Computed values

hybrid DFT (HSE06) run on D019 WCo3 (P63/mmc), -3% axial strain in the [0001] direction finished: near-Fermi-level density of states (DOS, window half-width ≈ 0.2 eV) = 0.273 states/eV per atom, spin polarization around the Fermi energy = -9.56 %, maximum spin magnetic moment on a single atom = 1.128 Bohr magnetons
DFT-PBEsol run on CuSnBi (P63mc), at 4 GPa finished: lowest zone-center optical phonon frequency (negative if imaginary) = 43.43 cm^-1
DFT-PBEsol run on LaZn2Ge2 (C2/m) finished: polycrystalline longitudinal elastic wave velocity v_l = 4.074 km/s, transverse elastic wave velocity in the polycrystal = 1.964 km/s, θ_D^el = 245.1 K
vdW-DF-C09 run on 2H-BaNiO3 (P63/mmc), +1.5% biaxial strain in the (10-10) plane finished: ΔE vs. the undeformed cell = 4.300 meV atom⁻¹, average in-plane stress (σ_xx + σ_yy)/2 (tensile > 0) = 3.433 GPa
DFT-PBEsol run on hexagonal beta-CuCNS finished: mean atomic volume = 17 Å3/atom [experiment: CuCNS (Pbca): volume 16.53 Å³/atom (diffraction)]
PET-OMat-S+D3(BJ) (machine-learned potential) run on BaMgPH (P63mc) finished: C44 = 34.74 GPa, ν_VRH = 0.225, polycrystalline longitudinal elastic wave velocity v_l = 4.814 km/s, transverse elastic wave velocity in the polycrystal = 2.867 km/s, θ_D^el = 334.5 K
PET-OMat-S (machine-learned potential) run on TiPt4Al3 (P4/mmm) finished: incompressibility = 181 GPa
AM05 run on ordered CoAl0.75Ga0.25Ge (I4mm) finished: mean atomic volume = 14 Å3/atom
DFT-PBEsol run on ordered PbZnS1.5Te0.5 (Pm) (remark: without LO-TO splitting) finished: highest optical phonon frequency at Γ = 331 cm^-1
DFT (r2SCAN) run on corundum-type V2O3, +2.4% axial strain in the [0001] direction finished: lowest zone-center optical phonon frequency (negative if imaginary) = 183.2 cm^-1
HISS run on Mo2WRu3Ni6 (C2/m), -1.2% (001) biaxial strain finished: near-Fermi-level density of states (DOS, window half-width ≈ 0.4 eV) = 0.484 states/eV per atom, ΔE vs. the undeformed cell = 6.587 meV atom⁻¹, average in-plane stress (σ_xx + σ_yy)/2 (tensile > 0) = -7.507 GPa
DFT-PBEsol run on TaPt2 (Cmcm), -1.5% axial strain in the [100] direction finished: lowest zone-center optical phonon frequency (negative if imaginary) = 62.35 cm^-1
DFT (r2SCAN) run on LT-ZrMo2O8, +1.6% (001) biaxial strain finished: computed bandgap energy = 3.7 eV
DFT-PBEsol run on TaRuCo (P63/mmc), at 3 GPa finished: near-Fermi-level density of states (DOS, window half-width ≈ 0.2 eV) = 0.652 states/eV per atom
r2SCAN-L run on L12 ZrRh3 finished: mean atomic volume = 15 Å3/atom [experiment: volume 15.14 Å³/atom (diffraction)]
GW (G0W0@HSE06) run on beta-GaSe, at a pressure of 0.5 GPa finished: computed smallest direct gap = 2.434 eV [experiment: GaSe (P63/mmc) at ambient pressure: smallest direct gap 1.97 eV (powder, diffuse reflectance)]
DFT (r2SCAN) run on MgNi2In (P63/mmc) finished: unit cell dimension a = 4.276 Å, length of lattice vector c = 7.583 Å, crystal density = 7.094 g/cc, average nearest-neighbor distance ⟨d_NN⟩ = 2.489 Å
DFT-PBEsol run on Li7TaO6 (R3), -2.25% (11-20) biaxial strain (remark: without LO-TO splitting) finished: highest optical phonon frequency at Γ = 761 cm^-1
DD-RSH-CAM run on CaAlGaSe4 (Ama2) finished: computed bandgap energy = 3.9 eV
DD-r2SCANH run on beta-Ga2O3 (C2/m) finished: computed smallest direct gap = 5.514 eV [experiment: smallest direct gap 4.9 eV (β, ARPES)]
DFT (r2SCAN) run on Mg3V2O8 (Cmce), -1% biaxial strain in the (001) plane finished: longest V–neighbour distance in the first coordination sphere = 1.790 Å, strain perpendicular to the (001) plane = 0.740 %
DFT-PBEsol run on InBiTe2 (R3m) (remark: without LO-TO splitting) finished: highest optical phonon frequency at Γ = 118 cm^-1
DFT (r2SCAN) run on CdNbIr2 (P4/mmm) finished: near-Fermi-level density of states (DOS, window half-width ≈ 0.2 eV) = 0.621 states/eV per atom, average Fermi velocity = 5.765 10⁵ m/s
PBEsol+SOC run on LiRh2Ga (Fm-3m) finished: computed bandgap energy = 0.0 eV